With DFT-PBEsol, we obtain for Co substituting for Mn in L12 MnNi3 (Pm-3m) (1 in 8) (remark: doubtful: the average over energy may be far from the value at the Fermi level itself, and can even change the other way) a DOS near EF (about ±0.4 eV) of 1.098 states/eV per atom and a spin polarisation near the Fermi level of -14.83 %.
With DFT (LDA), we obtain for the CoSi4Ti(010) surface (#38) (t_film = 6.9 Å) (remark: doubtful: it includes the strain energy of another functional's geometry) a surface energy of 1.5 J m⁻².
Calculations on the BNi2(100) surface (#140) (t_film = 5.0 Å) with DFT-r2SCAN yield a WF of 4.3 eV.
With HSE06@PBE, we obtain for the AlSb(110) surface (#216) (t_film = 8.8 Å) a conduction band minimum below the vacuum level of 3.8 eV. In experiments on the (110) surface of AlSb (F-43m), the electron affinity is 3.6 eV ((110) face, photoelectric threshold minus the band gap).